{"compound": "HfMoCo₂Si₂", "space_group": "Pmn2₁, orthorhombic", "method": "r2SCAN+rVV10", "bulk modulus [GPa]": 232}
{"compound": "Ca₂Sb₂O₇", "space_group": "Imma, orthorhombic", "method": "DFT-r2SCAN", "bulk modulus [GPa]": 156, "measured": "bulk modulus = 154.6 GPa (295 K, high-pressure X-ray diffraction to 9.23 GPa)"}